First-principles data

[PBE] LN (C2/m): mean atomic volume = 13 Å3/atom; vs experiment: LiNbO3 (R3c): volume = 10.62 Å³/atom (293 K, diffraction)
[GFN1-xTB (tight binding)] Ga4PN3 (P-43m), under biaxial strain of -2% in the (111) plane: mean atomic volume = 15 Å3/atom
[HSE03] In2MnPbTe4 (I-42m): theoretical E_g = 0.0 eV
[WC] Hf2ZrSiO8 (Pmm2): theoretical minimum direct energy gap = 1.631 eV